[DFT-LDA] monoclinic ordered Ga0.5Al0.5Sb (Cm, No. 8), +2.4% isotropic strain within the (001) plane (remark: doubtful: the gap is so narrow that the bands may be crossed or inverted): computed lowest direct bandgap = 0.157 eV
[SevenNet-l3i5 (machine-learned potential)] rhombohedral ordered EuSe0.5Te0.5 (R-3m, No. 166), -0.8% isotropic strain within the (0001) plane: atomic volume = 32 Å³ per atom
[RPBE] CoBC (P-6m2): net spin moment = 0.6 μ_B/atom
[GGA-PBEsol] orthorhombic Sn2LuCsO6 (Amm2, No. 38), at 1.5 GPa: electron effective mass m* = 0.19 mₑ
[vdW-DF-C09] face-centered cubic platinum: atomic volume = 15 Å³ per atom; vs experiment: volume 15.09 Å³/atom (diffraction)
[GGA-PBE] rhombohedral SnPbSeTe (R3m, No. 160) (remark: without LO-TO splitting): highest optical phonon frequency at Γ = 118 cm-1
[GGA-PBEsol] trigonal AlScYN3 (P3m1, No. 156): atomic volume = 11 Å³ per atom
[optB88-vdW] Ge2SSe (P4/mmm): wavenumber of the lowest-lying optical phonon at the Brillouin zone centre (negative if imaginary) = -137.3 cm-1